{"compound": "M-yttrium tantalate", "system": "Ir replacing Ta (Ir_Ta), 1 in 4", "method": "DD-r2SCANH", "calculated maximum bandgap in the neighbourhood of the Fermi energy [eV]": 2.528, "calculated electronic gap between occupied and empty levels [eV]": 2.528, "M_tot per cell [μB]": 2, "maximum site-projected spin moment [μB]": 0.969, "measured": "undoped YTaO4 (C2/c): band gap = 5.0 eV (transmittance)"}
{"compound": "Ca4LaB3O10", "space_group": "Cm, No. 8", "method": "HSE", "calculated maximum bandgap in the neighbourhood of the Fermi energy [eV]": 6.012, "calculated electronic gap between occupied and empty levels [eV]": 6.012}
{"compound": "orthorhombic BeSiN2", "space_group": "Pna21", "system": "Mn substituting for Be, 1 in 8", "method": "HSE", "calculated maximum bandgap in the neighbourhood of the Fermi energy [eV]": 4.587, "calculated electronic gap between occupied and empty levels [eV]": 4.587, "M_tot per cell [μB]": 5, "maximum site-projected spin moment [μB]": 4.051}
{"compound": "ScInAl6N8", "space_group": "P3m1, No. 156", "method": "HSE", "calculated maximum bandgap in the neighbourhood of the Fermi energy [eV]": 2.630, "calculated electronic gap between occupied and empty levels [eV]": 2.630}
{"compound": "SrTeO4", "space_group": "I41/a", "method": "HSEsol", "calculated maximum bandgap in the neighbourhood of the Fermi energy [eV]": 4.183, "calculated electronic gap between occupied and empty levels [eV]": 4.183}
{"compound": "H3OBr", "space_group": "R3m, No. 160", "system": "N replacing O (N_O), 1 in 9", "method": "HSE06+D3(BJ)", "calculated maximum bandgap in the neighbourhood of the Fermi energy [eV]": 4.154, "calculated electronic gap between occupied and empty levels [eV]": 1.519, "M_tot per cell [μB]": 1}
{"compound": "Cd2Zn4S3Se3", "space_group": "P3m1, No. 156", "system": "Te replacing S (Te_S) (site 1 of 3), 1 in 12", "method": "AM05", "calculated maximum bandgap in the neighbourhood of the Fermi energy [eV]": 0.870, "calculated electronic gap between occupied and empty levels [eV]": 0.870}
{"compound": "La2W2O9", "space_group": "P-1, No. 2", "system": "Y replacing W (Y_W) (6-fold site), 1 in 4", "method": "DD-r2SCANH", "calculated maximum bandgap in the neighbourhood of the Fermi energy [eV]": 3.419, "calculated electronic gap between occupied and empty levels [eV]": 3.419, "M_tot per cell [μB]": 3, "maximum site-projected spin moment [μB]": 0.840}
{"compound": "K2AgVSe4", "space_group": "Fddd, No. 70", "method": "HSE", "calculated maximum bandgap in the neighbourhood of the Fermi energy [eV]": 1.970, "calculated electronic gap between occupied and empty levels [eV]": 1.970}
{"compound": "ordered Sc0.5Al0.5N", "space_group": "P3m1, No. 156", "method": "GGA-PBEsol", "calculated maximum bandgap in the neighbourhood of the Fermi energy [eV]": 3.044, "calculated electronic gap between occupied and empty levels [eV]": 3.044}
{"compound": "M-type lutetium tantalate", "space_group": "C2/c, No. 15", "system": "Te replacing Ta (Te_Ta), 1 in 4", "method": "DFT-LDA", "remark": "doubtful", "calculated maximum bandgap in the neighbourhood of the Fermi energy [eV]": 1.902}
{"compound": "2H-WTe2", "space_group": "P63/mmc", "method": "LC-ωPBE", "calculated maximum bandgap in the neighbourhood of the Fermi energy [eV]": 4.979, "calculated electronic gap between occupied and empty levels [eV]": 4.979, "measured": "WTe2 (1T' monolayer, Pmn21): band gap = 0.06 eV (monolayer, film, doped, ARPES)"}